Computed values

As measured, unstrained TlBr (CsCl structure, Pm-3m) has a smallest direct gap of 3.02 eV (4.2 K, X6+ to X6-). rock salt TlBr (on the lattice of TlI) was studied in PBEsol, where its calculated E_g (direct) equals 2.321 eV. Within GW (G0W0@PBEsol), SnSiO4 [Cmmm] (-1% biaxial strain in the (001) plane) is found to have a calculated E_g (direct) of 4.372 eV. Experiment gives GaP0.5As0.5 (alloy, F-43m) a smallest direct gap of 2.04 eV (polycrystal, 1e+17 carriers per cm³, 300 K, electroreflectance). Within PBEsol, CuPt-ordered Ga2PAs is found to have a calculated E_g (direct) of 0.658 eV. Within PBE0@PBE, a 2D sheet of Ga3Te2Se (+3% biaxial strain in its plane) is found to have a calculated E_g (direct) of 2.476 eV. Ga6P5As [P3m1] (+4.5% shear strain between [0001] and [1-100]) was studied in PBE0@PBE, where its calculated E_g (direct) equals 2.460 eV. RbOH [P21/m] (+1.5% biaxial strain in the (010) plane, other dimensions held) was studied in GW (G0W0@PBE), where its calculated E_g (direct) equals 5.773 eV. Within HSE06@PBE, gamma-P3N5 [Imm2] (-3.6% uniaxial strain along [001], other dimensions held) is found to have a calculated E_g (direct) of 4.711 eV. In experiments on unstrained SnSe2 (CdI2 type (C6), P-3m1), the smallest direct gap is 1.62 eV (direct transition, optical absorption). SnSe2 [P-3m1] (on the lattice of SnS2) was studied in r2SCAN+SOC, where its calculated E_g (direct) equals 1.524 eV. SiGe [C2/m] (+1.5% biaxial strain in the (100) plane) was studied in GW (G0W0@PBE), where its calculated E_g (direct) equals 0.897 eV. Sn2ZrPbO6 [P4/mmm] was studied in PBE, where its calculated E_g (direct) equals 1.410 eV. Within PBE, MgZnF4 [P-421m] (+1% biaxial strain in the (001) plane) is found to have a calculated E_g (direct) of 4.941 eV. Cd2SnSiN4 [Pc] was studied in HSE06@PBE, where its calculated E_g (direct) equals 1.601 eV. Within HSE06, tetragonal Ruddlesden-Popper Sr3Hf2O7 is found to have a calculated E_g (direct) of 5.479 eV. Experimentally, unstrained SiC (3C, F-43m) has a smallest direct gap of 6.0 eV (298 K). Within PBEsol, 24R-SiC [R3m] (-1.5% biaxial strain in the (0001) plane, other dimensions held) is found to have a calculated E_g (direct) of 2.687 eV. SnGe5N8 [R-3m] (at 8 GPa) was studied in HSE06@PBE, where its calculated E_g (direct) equals 3.120 eV. When AlN (F-43m) is measured, the smallest direct gap is 5.93 eV (film, spectroscopic ellipsometry). Within GW (G0W0@PBE), AlN [Fm-3m] (at 1.5 GPa) is found to have a calculated E_g (direct) of 7.268 eV. Within r2SCAN, MgCd3Zn4O8 [P3m1] is found to have a calculated E_g (direct) of 0.311 eV. YSc2GaN4 [P4/mmm] was studied in PBEsol, where its calculated E_g (direct) equals 0.198 eV. HfPtS4 [P2/m] (-2.4% biaxial strain in the (100) plane) was studied in HSE06, where its calculated E_g (direct) equals 1.801 eV. Within GW (G0W0@PBE), HfZrS3Se [P3m1] (+2% uniaxial strain along [0001], other dimensions held) is found to have a calculated E_g (direct) of 2.057 eV. Within PBEsol, BaCaTi2O6 [Fm-3m] is found to have a calculated E_g (direct) of 1.847 eV. Within GW (G0W0@PBE), CdZn2SSe2 [P3m1] (at 1 GPa) is found to have a calculated E_g (direct) of 2.009 eV. Within HSE06+D3(BJ), Li2TaSbO6 [R3] is found to have a calculated E_g (direct) of 4.978 eV. MgZn3GeO6 [R3m] (on the lattice of MgZn3SnO6) was studied in PBE, where its calculated E_g (direct) equals 0.383 eV.